Simulation summary

Compound	Space group	System	Method	Result	observed
MgTe	P-3m1	-	r2SCAN+rVV10	volume per atom 33.1 Å³ per atom	MgTe (P63mc): volume = 33.00 Å³/atom (diffraction)
SbSeI	Pnma	-	DFT-HSE06	calculated VBM–CBM gap 1.99 eV	band gap = 1.7 eV
WTiO₅	P2₁/c	spin-unpolarized	r2SCAN+rVV10	ΔE_f -2.76 eV atom⁻¹	-
Sr2Mg12Pb7	P-3	-	DFT-r2SCAN	net spin moment 0.00 Bohr magnetons per atom	-
Fe₃CrAs₃	C2/m	-	r2SCAN+rVV10	maximum on-site magnetic moment 3.06 Bohr magnetons; J_s 1.22 T; spin polarization ratio at the Fermi energy (absolute value) 14 %; energy gain of the FM state over the most stable alternative spin configuration 10.3 meV per magnetic atom	-
MoB2O6	Cm	-	DFT-HSE06	calculated VBM–CBM gap 4.43 eV	-
CrTiN2	R-3m	-	DFT-PBEsol	volume per atom 8.8 Å³ per atom	-
Cu₅Co₃	P4/mmm	-	DFT-r2SCAN	shear modulus G 73 GPa; E 192 GPa	-
CrMnCuO₄	Imma	-	r2SCAN+rVV10	incompressibility 187 GPa	-
BiYPb₃Se₃	Pm3̄m	(310) slab	r2SCAN+rVV10	E_surf 0.33 J m⁻²	-
Mn₂PaGe₂	I4/mmm	-	DFT-r2SCAN	incompressibility 102 GPa	-
Bi₂CdMnCs	P4₂/mmc	-	DFT-r2SCAN	ΔE_f -0.28 eV atom⁻¹	-